compound; symmetry; system; experiment; theory; remark; highest phonon wavenumber at q = 0 (without LO–TO splitting) [cm^-1]
FeTi4; I4/m; at 12 GPa; -; DFT-r2SCAN; without LO-TO splitting; 316
monoclinic disilver carbonate; -; biaxially strained by -0.75% in the (010) plane; -; PET-OMat-S+D3(BJ) (machine-learned potential); without LO-TO splitting; 1484
Ga2MnV; F-43m; -; -; DFT-r2SCAN; "doubtful: a missing or small moment may come from starting with too little spin, or none; without LO-TO splitting"; 264
2H-molybdenum(IV) telluride; -; biaxially strained by -2% in the (0001) plane; unstrained MoTe2 (P63/mmc): highest zone-centre phonon = 290 cm⁻¹ (micro-Raman); r2SCAN+rVV10; without LO-TO splitting; 295
VAu3Te4; P-43m; -; -; PET-OMAD-S (machine-learned potential); without LO-TO splitting; 244
ZrLuGe; P4/nmm; -; -; PET-OMAD-S (machine-learned potential); without LO-TO splitting; 239
MoHf2N3; Immm; -; -; PET-OMAD-S (machine-learned potential); without LO-TO splitting; 563
In2O3; C2/m; -; In2O3 (cubic bixbyite, Ia-3): highest zone-centre phonon = 636.2 cm⁻¹ (single crystal, 10 K, Raman spectroscopy); DFT-PBEsol; without LO-TO splitting; 625
Sc2Ru3Ir; R-3m; on the lattice of Sc2Fe3Ir; -; DFT-HSE06; without LO-TO splitting; 298
Ba2AgO3; Immm; -; -; DFT-HSE06; without LO-TO splitting; 484
NbTa3; Fm-3m; -; -; DFT-PBEsol; without LO-TO splitting; 191
CuAlTe2; Pm; -; -; rev-vdW-DF2+U; "doubtful; without LO-TO splitting"; 343
VGaBa2O6; Fm-3m; -; -; DFT-r2SCAN; without LO-TO splitting; 723
Bi2Sr2Ba; P-3m1; with the lattice vectors of BaSr2Sb2; -; DFT-r2SCAN; without LO-TO splitting; 129
FeAsS (iron arsenide sulfide); P21/c; at 4.5 GPa; -; PET-OMAD-S (machine-learned potential); without LO-TO splitting; 481
Ni2RhSc3; P4/mmm; -; -; HSE12s; without LO-TO splitting; 291